Calculations on orthorhombic SrCaSn (Pnma) (temperature: 600, doping: 18) with a constant relaxation time in r2SCAN with spin-orbit coupling yield a Seebeck coefficient with 10¹⁸ electrons per cm³ at 600 K from the bands alone of -454 μV/K and a Seebeck coefficient with 10¹⁸ holes per cm³ at 600 K from the bands alone of 420 μV/K.
With r2SCAN+rVV10, we obtain for CdI2-type ZrTe2 a share of sunlight that a flat surface absorbs of 57 %, a plasmonic quality −ε1/ε2 at 633 nm of 0.25 and a reflectance at 633 nm of 49 %.
Calculations on orthorhombic Sc2ZrS4 (Cmmm) with GGA-PBEsol yield a net magnetic moment of 0.0 μB per atom.
Calculations on rhombohedral Ra2Pt (R-3m) with PBEsol with the coupling to phonons yield a Sommerfeld coefficient γ of 2.97 mJ/(mol K²).
Calculations on tetragonal MnPd2Zn (I4/mmm) with r²SCAN yield a volume of 14 Å³ per atom.
Calculations on K2CoInH6 (Fm-3m) with HSE06 yield a theoretical band gap of 1.6 eV.
Calculations on NaOs3O9 (P-3m1) with r²SCAN yield a formation energy of -1.2 eV per atom.
With the Bethe-Salpeter equation (on r2SCAN's bands), we obtain for rhombohedral NaInBr2 (R-3m) a binding energy of the lowest singlet exciton by the Bethe-Salpeter equation of 0.424 eV, a height of the first bright exciton above the lowest singlet of 0.000 meV, a total oscillator strength of the first bright exciton of 5.74 per nm³ and a best-polarised oscillator strength of the first bright exciton of 8.6 per nm³.
Calculations on Pd5Ga3 (Cmmm) with PBEsol, at 300 K with vibrations yield a volume at 300 K with vibrations by PBEsol of 14.52 Å³ per atom. When Pd5Ga3 (Pbam) is measured, the volume is 14.35 Å³/atom (diffraction).
With a calculation of masses (PBEsol's bands fitted to HSE06's, with spin-orbit coupling), we obtain for K2PtCl6-type Rb2HfCl6 (carriers: electrons) an electron mass in HSE06, in the lightest direction of 2.09 mₑ, an electron mass in HSE06, in the heaviest direction of 2.09 mₑ, a density-of-states mass of the electrons in HSE06 of 3.39 mₑ, an assured density-of-states mass of the electrons in HSE06 of 3.39 mₑ, a complexity factor of the electrons in HSE06 of 2.1 and an assured complexity factor of the electrons in HSE06 of 2.1.
With r2SCAN+rVV10, we obtain for Au2SnBr6 (Fddd) a density of 5.81 g/cm³, an energy above competing phases of 69 meV/atom and a cohesive energy of 2.62 eV/atom.
Calculations on TmCuGaO4 (R3m) with r²SCAN yield a volume of 12 Å³ per atom.